DFT results

inverse perovskite Ba3PbO (Pm-3m) (-1.6% biaxial strain in the (001) plane) was studied in r²SCAN+D3(BJ), where its strain energy per atom equals 5.051 meV per atom and its mean in-plane stress (negative in compression) equals -1.481 GPa.

ε-gallium selenide was studied in DFT-LDA, where its theoretical direct band gap equals 0.554 eV. In the lab, it shows a smallest direct gap of 2.13 eV (10 K, quoted from Cingolani 1988).

A sheet of Al2TeSe was studied in PBEsol+D3(BJ) (remark: without LO-TO splitting), where its highest-frequency Γ mode without LO–TO splitting equals 453 cm-1.

Within Buckingham (force field), titanium dioxide(B) (C2/m, No. 12) (uniaxial strain ∥ [010]: +2%) is found to have a strain energy per atom of 4.236 meV per atom and a uniaxial stress (+ tensile, − compressive) of 5.585 GPa.

orthorhombic GeO6Si2 (C222, No. 21) (+1% (100) biaxial strain) was studied in DFT (PBEsol), where its strain energy per atom equals 1.363 meV per atom and its mean in-plane stress (negative in compression) equals 1.604 GPa.

Within WC, rhombohedral ordered SnS1.75Se0.25 (R3m, No. 160) (remark: doubtful: it includes the strain energy of another functional's geometry) is found to have a formation energy of -0.41 eV per atom.

cubic ordered Sn0.25Si0.75C (P-43m, No. 215) (uniaxially strained by -3.6% along [111], zero transverse strain) was studied in HSE06@PBE, where its theoretical direct band gap equals 2.378 eV.

trigonal B2InSb3 (P3m1, No. 156) (P = 1.5 GPa) was studied in TPSS, where its theoretical bandgap equals 0.00 eV.

3C-silicon carbide (F-43m, No. 216) was studied in non-SCC DFTB (tight binding), where its energy relative to the R3m phase equals -5.09 meV per atom.

Within r²SCAN+D3(BJ), tetragonal BrClI4Rb2Sn (I4mm, No. 107) (fixed Cs2SnBrClI4 cell) is found to have an electron effective mass m* of 0.31 m₀.

Within SevenNet-0 (machine-learned potential), wurtzite zinc selenide (remark: without LO-TO splitting) is found to have a highest-frequency Γ mode without LO–TO splitting of 196 cm-1. Experimentally, ZnSe (zinc blende, F-43m) has a highest zone-centre phonon of 205 cm⁻¹ (powder, 300 K, Raman scattering).

orthorhombic Al2Ga2GdNi (Cmcm, No. 63) was studied in PBE+U, where its theoretical band gap on the k-point mesh, which may exceed the true gap (0 if below 0.1 eV) equals 0.00 eV.